First-principles data

When Rb2CaSe2O8 (space group R-3m) is calculated with PBEsol, the formation energy per atom is -1.59 eV atom⁻¹.

We ran LDA on Ba3GeO (space group Pm-3m) and found that its formation energy per atom is -1.46 eV atom⁻¹.

When SrCuBi (space group P4/nmm) is calculated with SevenNet-0 (machine-learned potential), the formation energy per atom is -0.47 eV atom⁻¹.

We ran HSE06 on Mn2Co3Ge (space group P63/mmc) (remark: doubtful: it includes the strain energy of another functional's geometry) and found that its formation energy per atom is -0.17 eV atom⁻¹.

We ran r2SCAN+rVV10 on Cu2MoI6 (space group R-3) and found that its formation energy per atom is -0.48 eV atom⁻¹.

We ran MS0 on Al7P2As3N2 (space group R3m) (remark: doubtful: it includes the strain energy of another functional's geometry) and found that its formation energy per atom is -0.61 eV atom⁻¹.

We ran PET-OMat-S (machine-learned potential) on Ni4AgAl5 (space group P4/mmm) and found that its formation energy per atom is -0.53 eV atom⁻¹.

In the lab, Pt3Sn (Pm-3m) shows a formation enthalpy of -200.8 kJ/mol (298 K, direct calorimetry). When Pt3Sn (space group Fm-3m) is calculated with PET-OMat-S (machine-learned potential), the formation energy per atom is -0.24 eV atom⁻¹.

We ran SevenNet-l3i5 (machine-learned potential) on CdAlAsTe (space group R3m) and found that its formation energy per atom is -0.38 eV atom⁻¹.

When Co3AgCu3 (space group I4mm) is calculated with PBEsol, the formation energy per atom is 0.13 eV atom⁻¹.

When CrP2 (space group P63/mmc) is calculated with MS2, the formation energy per atom is -0.20 eV atom⁻¹.

We ran BEEF-vdW on RuBi2AlO6 (space group R-3) and found that its formation energy per atom is -1.53 eV atom⁻¹.

When TaPtSe4 (space group C2/c) is calculated with rev-vdW-DF2, the formation energy per atom is -0.46 eV atom⁻¹.

We ran MACE-MPA-0 (machine-learned potential) on FeCo4Ga (space group C2/m) and found that its formation energy per atom is -0.05 eV atom⁻¹.

When Zn3Pt2Ga4 (space group C2/m) is calculated with WC (remark: doubtful: it includes the strain energy of another functional's geometry), the formation energy per atom is -0.28 eV atom⁻¹.

When MgFeCl6 (space group R-3) (spins ferromagnetic) is calculated with SOGGA (remark: doubtful: it includes the strain energy of another functional's geometry), the formation energy per atom is -0.98 eV atom⁻¹.